Computed values

Q: What does r2SCAN+rVV10 give for trigonal Ge2Sb2Se5 (P-3m1)?
A: The formation enthalpy is -0.2 eV/atom.

Q: What does DFT (PBE) give for P substituting for C (next to 6 Ti) in NbTi3C4 (R-3m) (1 in 16)?
A: The length of lattice vector a is 3.125 Å, the lattice constant c is 30.55 Å, the average distance from the dopant site to its 6 nearest neighbors is 2.330 Å and the atomic volume change ΔΩ/Ω_0 is 2.963 %.

Q: What does HSE06@PBE give for a (100) film of Mg3H2Cl4 (slab thickness of about 7 Å, indexed in the ordered cell, Cl atoms nearest the surface replaced with Br)?
A: The electron affinity χ is 2.7 eV.

Task: estimate the DFT (PBE) result for an indium substitutional on zinc in B3 ZnO (1 in every 16 substituted).
Answer: length of lattice vector a 4.657 Å, average distance from the dopant site to its 4 nearest neighbors 2.102 Å and atomic volume change ΔΩ/Ω_0 2.643 %

Q: What does revPBE give for monoclinic LaTaO4(0 0 1) (film 7.6 angstroms in thickness) (remark: doubtful: it includes the strain energy of another functional's geometry)?
A: The specific surface energy is 0.6 J m⁻².

Task: estimate the DFT (PBEsol) result for a sheet of Si5C3.
Answer: mean 2D Young's modulus 122.7 N/m

Q: What does r2SCAN meta-GGA give for the (11-20) surface of Li2SnN2 (P-3m1) (8.1 Å film)?
A: The calculated lowest direct bandgap is 0.989 eV.

Task: estimate the TPSS result for Cs2CuF6 (Fm-3m) (remark: doubtful: the average over energy may be far from the value at the Fermi level itself, and can even change the other way).
Answer: N(E) within ~0.4 eV of E_F 0.317 states/eV per atom and degree of spin polarisation around E_F 95.32 %

Task: estimate the PBE0@PBE result for a sheet of orthorhombic BN (Fmm2) (5 layers thick).
Answer: calculated lowest direct bandgap 6.122 eV
Measurements on BN (hexagonal (h-BN), P63/mmc) find a smallest direct gap of 6.4 eV (film, 300 K, photocurrent spectroscopy).

Q: What does DFT (PBE) give for orthorhombic In3PAsSb (Imm2)?
A: The V/N is 31 Å³/atom.

Task: estimate the PET-OMAD-S (machine-learned potential) result for tetragonal NaMgAs(1 0 1) (P4/nmm) (film 11.2 angstroms in thickness).
Answer: specific surface energy 0.8 J m⁻²

Task: estimate the r2SCAN meta-GGA result for hexagonal ordered Mo0.5W0.5N (P-6m2).
Answer: length of lattice vector a 2.861 Å and lattice constant c 17.25 Å

Q: What does DFT (PBE) give for cubic MnS2(0 0 1) (Pa-3) (film 5.5 angstroms in thickness)?
A: The specific surface energy is 0.5 J m⁻².

Task: estimate the DFT (PBEsol) result for a neutral missing lithium atom (5-fold site) in hexagonal Li8TiO6 (P63cm) (simulation box of 30 atoms) (remark: doubtful: the moment doesn't fit the electron count, so bands are partly filled on this k-mesh).
Answer: calculated largest gap near E_F 4.161 eV and calculated electronic gap between occupied and empty levels 0.000 eV

Q: What does r2SCAN+rVV10 give for an oxygen substitutional on nitrogen (site 1 of 2) in beta-Si3N4 (1 in every 24 substituted) (remark: doubtful)?
A: The substitution energy E_sub is 1.6 eV.

Task: estimate the DFT (PBE) result for Sn substituting for Al (site 2 of 4) in GaAl2P3 (P1) (1 in 8).
Answer: substitution energy E_sub 2.0 eV

Task: estimate the PET-MAD-S 1.6 (machine-learned potential) result for a neutral missing germanium atom (site 2 of 4) in monoclinic GeSi2 (Pm) (Si-rich case, periodic cell with 24 atoms).
Answer: E_form 3.9 eV

Q: What does DFT (PBEsol) give for monoclinic Ta2WMo2(1 0 0) (C2/m) (film 19.4 angstroms in thickness)?
A: The calculated VBM–CBM gap is 0.0 eV.

Task: estimate the DFT (PBEsol) result for monoclinic In3Ga3Sb5As (Cm).
Answer: Voigt–Reuss–Hill shear modulus 25.07 GPa, E_VRH 64.14 GPa, maximum zone-centre vibrational frequency of the computational cell 225.5 cm-1, formation energy referenced to the R3m phases of InGaSb2 and InGaAs2 -4.090 meV atom⁻¹, Poisson's ratio (Hill) 0.279 and Vickers hardness (empirical model) 3.785 GPa

Q: What does DFT (PBEsol) give for a neutral Ti vacancy (site 1 of 2) in BaSrTi2O6 (R3m) (30-atom cell, from the pure elements)?
A: The E_form is 15.1 eV.

Q: What does HSE06@PBE give for HfSnS2Se2 (C2)?
A: The calculated largest gap near E_F is 2.005 eV and the calculated electronic gap between occupied and empty levels is 2.005 eV.

Q: What does DFT (PBE) give for rhombohedral RhCo(11-20) (R-3m) (film 6.6 angstroms in thickness)?
A: The average nearest-neighbor distance is 2.498 Å, the vertical distance between the film's topmost and bottommost nuclei is 5.184 Å and the shortest nearest-neighbor distance is 2.398 Å.

Q: What does SevenNet-l3i5 (machine-learned potential) give for triclinic InGaP2N4O2 (P1)?
A: The aggregate shear-wave velocity V_S is 3.436 km s⁻¹ and the Debye temperature from elastic constants is 487.6 K.

Task: estimate the SevenNet-0 (machine-learned potential) result for monoclinic MgSiO3 (C2/m).
Answer: Voigt–Reuss–Hill shear modulus 73.15 GPa, E_VRH 178.6 GPa, Poisson's ratio (Hill) 0.221, isotropic aggregate V_P 7.970 km s⁻¹, aggregate shear-wave velocity V_S 4.770 km s⁻¹ and Debye temperature from elastic constants 720.6 K
Measurements on MgSiO3 (Pnma) find a transverse speed of sound of 6.49 km/s (polycrystal, Brillouin scattering). Measurements on MgSiO3 (enstatite, Pbca) find a Poisson's ratio of 0.22 and a Debye temperature of 734 K (298 K, from elastic constants). Measurements on MgSiO3 (perovskite, Pnma) find a shear modulus of 184.2 GPa (298 K, Voigt-Reuss-Hill average) and a longitudinal speed of sound of 10.94 km/s (298 K). Measurements on MgSiO3 (phase not stated) find a Young's modulus of 90 GPa (ceramic).